First-principles data

Within TPSS, a neutral Hf vacancy in trigonal HfNbCSn (P-3m1) (periodic cell with 32 atoms) is found to have a density of states within about 0.4 eV of the Fermi level of 0.379 states/eV per atom. Within mBEEF, a neutral Pt vacancy in tetragonal MgPt4Pd4 (I4/mmm) (periodic cell with 27 atoms) is found to have a density of states within about 0.4 eV of the Fermi level of 0.992 states/eV per atom. Within r2SCAN, Cl replacing Se (site 1 of 2) in monoclinic Zr6C2NSe3 (C2/m) (sublattice concentration 1/9) is found to have a density of states within about 0.4 eV of the Fermi level of 0.400 states/eV per atom. Within HSE06, a neutral Zn vacancy in SrCa2Zn2Ga2 (R-3m) (28-atom cell) is found to have a density of states within about 0.4 eV of the Fermi level of 0.312 states/eV per atom. Within HSE12s, Ni substituting for Au (next to 1 Au, 4 Bi, 4 Cu and 1 Sn) in Au2Cu2SnBi (I4mm) (1 in 10) is found to have a density of states within about 0.4 eV of the Fermi level of 0.285 states/eV per atom. Within r²SCAN+rVV10, a neutral Pt vacancy (site 1 of 2) in orthorhombic Fe4Pt3Ni9 (Cmmm) (periodic cell with 32 atoms) is found to have a density of states within about 0.4 eV of the Fermi level of 0.575 states/eV per atom, a spin polarisation near the Fermi level of -53.99 %, a net spin moment of the cell of 41.45 μB and a largest spin moment on one atom of 3.364 μB. P replacing Se in 1T-vanadium diselenide (sublattice concentration 1/18) was studied in HSE06+D3(BJ), where its density of states within about 0.4 eV of the Fermi level equals 0.207 states/eV per atom, its spin polarisation near the Fermi level equals 33.89 %, its net spin moment of the cell equals 9.415 μB and its largest spin moment on one atom equals 1.491 μB. In experiments on MgV2O4 (tetragonally distorted spinel, I-4m2), the ordered moment is 0.47 μB (for V, neutron diffraction). Within HSE06, rhombohedral MgV2O4 (R3m) is found to have a density of states within about 0.4 eV of the Fermi level of 0.000 states/eV per atom and a largest spin moment on one atom of 1.640 μB. Within r2SCAN, trigonal LaRh2P2 (P3_221) is found to have a density of states within about 0.4 eV of the Fermi level of 0.550 states/eV per atom. A neutral Y vacancy (site 2 of 2) in Y3TaPt12 (P4/mmm) (32-atom cell) was studied in r2SCAN, where its density of states within about 0.4 eV of the Fermi level equals 0.593 states/eV per atom. Within MS2, Ti replacing Hf (8-fold site) in hexagonal Hf5Ge3 (P6_3/mcm) (doped with 10% titanium) is found to have a density of states within about 0.4 eV of the Fermi level of 0.506 states/eV per atom. Within r²SCAN+D3(BJ), InSb3SeTe5 (R3m) is found to have a density of states within about 0.4 eV of the Fermi level of 0.127 states/eV per atom. Within SCAN, rhombohedral Ru8PbB9 (R3m) (well-separated dopants) is found to have a density of states within about 0.4 eV of the Fermi level of 0.290 states/eV per atom. Within rev-vdW-DF2, tetragonal SrRu2GeAs (I4mm) is found to have a density of states within about 0.4 eV of the Fermi level of 0.501 states/eV per atom. Within r2SCAN, a neutral Al vacancy (next to 5 Al, 5 Cu and 2 Zr) in ZrCu5Al7 (C2) (26-atom cell) is found to have a density of states within about 0.4 eV of the Fermi level of 0.280 states/eV per atom. Nb substituting for Ti (site 5 of 5) in Ti5Ga11 (P4mm) (20% Nb) was studied in LAK, where its density of states within about 0.4 eV of the Fermi level equals 0.348 states/eV per atom.